Within HSE03, Cd2BVO6 [R3] is found to have a calculated band gap of 3.37 eV.

Within HSEsol, barium metatitanate (BaTiO3) [Amm2, no. 38] is found to have a calculated band gap of 3.55 eV. When BaTiO3 (tetragonal, P4mm) is measured, the band gap is 3.3 eV.

Within PBEsol, ZnCO3 [R-3c] (on the lattice of CdCO3) is found to have a calculated band gap of 2.08 eV.

AgCdPO4 [Cmcm, no. 63] (-1.5% biaxial strain in the (001) plane) was studied in r²SCAN, where its calculated band gap equals 1.53 eV.

Within PBE+D3(BJ), SnGeSi2O8 [P1] is found to have a calculated band gap of 2.96 eV.

Within SCAN, α-manganese monotelluride (+2.4% biaxial strain in the (0001) plane, other dimensions held) is found to have a calculated band gap of 0.71 eV. In the lab, unstrained MnTe (NiAs type, P63/mmc) shows a band gap of 1.3 eV (bulk crystal).

Within WC, La3Si2N3O4 [Immm, no. 71] is found to have a calculated band gap of 0.93 eV.

MnPdFe2 [P3m1, no. 156] was studied in rVV10 (remark: not the ground state; doubtful: the cell isn't fully relaxed), where its calculated band gap equals 0.00 eV.

Ga2In2SSe3 [P3m1, no. 156] (-1.5% biaxial strain in the (0001) plane, other dimensions held) was studied in LDA, where its calculated band gap equals 0.59 eV.

cubic potassium hexabromostannate(IV) [Fm-3m, no. 225] (-1% biaxial strain in the (110) plane) was studied in GLLB-SC, where its calculated band gap equals 2.65 eV.

Within PBE, Al2YInN4 [P-42m, no. 111] (+1.5% biaxial strain in the (110) plane, other dimensions held) is found to have a calculated band gap of 1.18 eV.

boron nitride (BN) [Fmm2, no. 42] (-0.75% biaxial strain in the (010) plane) was studied in PBE, where its calculated band gap equals 3.47 eV. Measurements on unstrained BN (hexagonal (hBN), P63/mmc) find an optical gap of 5.9 eV (electron energy loss spectroscopy).